Calculated properties

Within r²SCAN, a neutral F vacancy in CoTiF6 in Fm-3m (32-atom cell) (remark: not the ground state) is found to have an avg. 1NN radial relaxation around the defect (+ outward, − inward) of 0.047 Å and a maximum host-atom displacement of 0.219 Å. Bi substituting for Si (site 5 of 5) in HfSi5N8 in Pm (1 in 15) was studied in PET-OMat-S (machine-learned potential), where its substitution energy E_sub equals 7.05 eV. Within optB86b-vdW, a (010)-oriented alpha-SnS surface (6.0 Å thick) is found to have an electron affinity of 4.43 eV. In the lab, SnS (Pnma) shows an electron affinity of 3.65 eV (single crystal, 300 K, XPS and IPES). LiAgCl2 in P4/mmm was studied in GW (G₀W₀@PBEsol), where its computed energy band gap equals 2.75 eV. Within PET-OMat-S (machine-learned potential), ordered PtSi0.75Ge0.25 in No. 6 is found to have a Γ-point frequency of the computational cell's topmost phonon branch of 392.1 cm⁻¹ and a mixing energy relative to PtSi and PtGe in the Pnma structure of 5.029 meV/atom. the barium lead tin oxide BaPbSn2O6 in No. 123 was studied in r²SCAN, where its computed energy band gap equals 1.89 eV. Within AM05, Ag3Pd in Pm-3m (remark: doubtful) is found to have a density of states within about 0.2 eV of the Fermi energy of 0.279 states/eV per atom. ordered PbTe0.25S0.75 in No. 221 was studied in B3PW91, where its computed energy band gap equals 1.21 eV. Within r²SCAN+SOC, In_Zn in calcium zinc antimonide CaZn2Sb2 in No. 164 (sublattice concentration 1/12) (remark: doubtful: it includes the strain energy of another functional's geometry) is found to have a substitution energy E_sub of 0.77 eV. Within r²SCAN, Ag2GeS3 in No. 36 is found to have a cell volume per atom of 22.3 Å³/atom. As measured, it has a volume of 22.06 Å³/atom (diffraction). Within GGA-PBE, the (010) surface of NiSi in Pmmn (11.5 Å film) is found to have a density of states within about 0.2 eV of the Fermi energy of 0.348 states/eV per atom. An ultrathin sheet of ordered As2S1.5Se1.5 in No. 8 (2 layers thick) was studied in DFT-LDA (remark: doubtful), where its E_vac − E_VBM equals 5.29 eV.